Crystal, Symmetry, Case, Theory, Volume [Å³ per atom], observed
BiTeCl, P6_3mc, -, r2SCAN+D4, 33, -
Rb2AgYF6, I4/m, -, r²SCAN, 18, -
NaAs4O6Cl, C2/m, -, r2SCAN+rVV10, 17, -
Ag2AlBS4, I-4, -, PBEsol, 18, -
GeS2, Ibam, -, r2SCAN+rVV10, 26, GeS2 (I-42d): volume 22.88 Å³/atom (diffraction)
Ti2TcIn intermetallic, P4/mmm, -, r²SCAN, 17, -
cesium nickel phosphide (Cs2NiP), P-3m1, -, r2SCAN+rVV10, 33, -
cesium uranium oxide (Cs2U2O7), C2/m, -, r²SCAN, 20, -
NaThS2, R-3m, -, r2SCAN+rVV10, 23, -
Sr3SnSeS3, Pmn21, -, HSE06, 28, -
NbWO2Cl6, Imm2, -, r2SCAN+rVV10, 23, -
SrCaTi2O6, Pmn21, no spin, r2SCAN+rVV10, 11, -
Pd2AuHg, I4/mmm, -, r²SCAN, 17, -
Cs3MgI4Br, I4/mcm, -, r2SCAN+rVV10, 45, -
Hg3Ta2O2F8, C2/m, -, r2SCAN+rVV10, 19, -
CdSbAsO6, P312, -, r²SCAN, 12, -
potassium sodium chloride (KNa4Cl5), R-3m, -, r2SCAN+rVV10, 23, -
NaGe2H2(OH), R-3m, -, r2SCAN+rVV10, 15, -
MoAl4 intermetallic, Im-3m, -, r²SCAN, 20, -
potassium uranium titanium oxide (K2UTiO6), C2/m, -, r²SCAN, 14, -
HfRh, Pm-3m, -, r²SCAN, 17, volume 16.80 Å³/atom (diffraction)
LiAgAu2 intermetallic, P4/mmm, -, PBEsol, 16, -
Na3LuSi2O7, P6_3/m, -, r²SCAN, 13, volume 13.41 Å³/atom (diffraction)
K2GeTe3, P-1, -, r2SCAN+rVV10, 37, -